Computed values

We ran rVV10 on Hf3W3Mo2N8 (space group Pm) and found that its electronic density of states near the Fermi level (within about 0.4 eV) is 0.283 states/eV per atom.

We ran LDA on Cs2Ge2I2ClBr3 (space group P1) and found that its formation energy is -1.35 eV atom⁻¹.

We ran PBE on Ru3PtO8 (space group Cmmm) (remark: doubtful: the average over energy may be far from the value at the Fermi level itself, and can even change the other way) and found that its electronic density of states near the Fermi level (within about 0.4 eV) is 0.509 states/eV per atom.

When In (space group Im-3m) is calculated with LDA, the cell volume per atom is 25.3 A^3/atom. Experimentally, In (I4/mmm) has a volume of 26.14 Å³/atom (diffraction).

We ran MACE-MPA-0 (machine-learned potential) on RuNi (10-10) (space group R-3m) (6.0 Å thick film) and found that its surface energy σ is 2.42 J m⁻².

We ran LDA on a sheet of WMoO6 (space group Pmn21) (2 ML) and found that its electron affinity (EA) is 7.08 eV.

We ran PBE+D3(BJ) on a sheet of In2SeS (space group R3m) (1 monolayer) and found that its formation energy is -0.48 eV atom⁻¹.

When MgYGa (space group P-62m) is calculated with PBEsol (remark: doubtful: it includes the strain energy of another functional's geometry), the formation energy is -0.55 eV atom⁻¹.